r2SCAN run on Hf10Ga3Pb2C6 (P-6m2) finished: mass density = 11.77 g/cm³, energy above the convex hull of competing phases = 29 meV/atom, E_coh = 6.70 eV/atom, total density of states (TDOS) at E_F = 0.29 per eV per atom
HSE06 run on Hf3O3N2 (Cmc2_1) finished: calculated bandgap energy = 4.57 eV
r2SCAN run on Fe2Co3Pd5(110) surface (P4/mmm) finished: surface energy γ = 2.03 J m-2
r2SCAN run on MnP-type PdGe (Pnma) finished: mean atomic volume = 16.1 Å³ per atom; vs experiment: volume = 15.75 Å³/atom (diffraction)